First-principles data

Crystal & Space group & Functional & Remark & Mean atomic volume [Å^3/atom] & expt. \\
\hline
MoWRh$_{6}$Al$_{4}$ & I4/mmm, tetragonal & DFT-HSE06 & - & 13 & - \\
HgIn$_{4}$P$_{4}$S & R3m, rhombohedral & PET-MAD-S 1.6 (machine-learned potential) & - & 26 & - \\
WPt5 & Cmmm & EAM (force field) & - & 16 & - \\
Al$_{3}$GaGe$_{2}$O$_{10}$ & Pnn2, orthorhombic & DFT-r2SCAN & - & 12 & - \\
NiCuTe & P4/nmm & DFT-r2SCAN & - & 16 & - \\
Y$_{2}$PtTe & R3m, rhombohedral & DFT-PBEsol & - & 26 & - \\
CaYAl$_{2}$Si$_{2}$ & C2/m, monoclinic & DFT (LDA) & - & 20 & - \\
SrTl$_{2}$S$_{2}$ & R$\bar{3}$m, rhombohedral & r2SCAN+rVV10+SOC & - & 29 & - \\
Pb3SnS2Se2 & P4/mmm & DFT-PBEsol & - & 27 & - \\
Ca3Co4Ga2 & C2/m & MACE-MPA-0 (machine-learned potential) & - & 19 & - \\
Y$_{2}$Ni$_{6}$Al$_{3}$Tl & C2/m, monoclinic & DFT-PBEsol & - & 15 & - \\
C40 tantalum digermanide & - & PET-OMat-S (machine-learned potential) & - & 16 & volume 15.79 Å³/atom (diffraction) \\
zinc diphosphide (ZnP$_{2}$) & Pna2$_{1}$, orthorhombic & PET-OMat-S+D3(BJ) (machine-learned potential) & - & 19 & ZnP2 (P41212): volume 19.99 Å³/atom (diffraction) \\
infinite-layer CaCuO$_{2}$ & - & DFT-r2SCAN & - & 12 & - \\
anatase-type TaNO & - & r2SCAN+rVV10 & - & 13 & TaNO (P21/c): volume 10.76 Å³/atom (diffraction) \\
Zr$_{3}$Pt$_{3}$Al$_{2}$Ga & Amm2, orthorhombic & DFT-r2SCAN & doubtful: it relaxed to a cell whose proportions differ from the given one's by over 8% & 18 & - \\
NiS$_{6}$F$_{2}$ & P$\bar{1}$, triclinic & DFT (LDA) & - & 16 & - \\
W$_{2}$Co$_{3}$Cu$_{2}$Ni & C2, monoclinic & DFT-PBEsol & - & 12 & - \\
ordered MgSe$_{0.8}$Te$_{0.2}$ & I$\bar{4}$m2, tetragonal & DFT-HSE06 & - & 28 & - \\
Ti$_{2}$Fe & I4/mmm, tetragonal & r2SCAN+rVV10 & - & 14 & - \\
La$_{3}$Pt$_{3}$InGa$_{2}$ & Amm2, orthorhombic & DFT-r2SCAN & - & 22 & - \\
Mn2Ga5 & P4/mbm & SevenNet-l3i5 (machine-learned potential) & - & 15 & volume 15.19 Å³/atom (293 K, diffraction) \\
Li$_{3}$YAs$_{2}$ & P$\bar{3}$m1, trigonal & DFT-r2SCAN & - & 17 & - \\
Sc$_{2}$BiSbS$_{4}$ & C2, monoclinic & DFT-PBEsol & - & 23 & - \\
YSc$_{2}$Hf$_{3}$C$_{5}$N & P1, triclinic & PET-OMAD-S (machine-learned potential) & - & 13 & - \\
ZrP$_{2}$O$_{6}$F$_{2}$ & P$\bar{3}$m1, trigonal & r2SCAN+D3(BJ) & - & 14 & - \\
MnFeAl$_{2}$ & I$\bar{4}$m2, tetragonal & DFT-PBEsol & - & 13 & - \\
Ce$_{2}$Ni$_{2}$Al$_{3}$Si$_{5}$ & Cm, monoclinic & DFT-PBEsol & - & 16 & - \\
uranyl fluoride (UO$_{2}$F$_{2}$) & R$\bar{3}$m, rhombohedral & r2SCAN+D3(BJ) & - & 16 & volume 16.03 Å³/atom (diffraction) \\
copper germanide (Cu$_{3}$Ge) & I4/mmm, tetragonal & PET-MAD-S 1.6 (machine-learned potential) & - & 12 & - \\
GaAl$_{2}$AsSb$_{2}$ & Cm, monoclinic & DFT-HSE06 & - & 27 & - \\
Yb$_{6}$O$_{6}$SeS$_{2}$ & P$\bar{3}$1m, trigonal & DFT-r2SCAN & - & 16 & - \\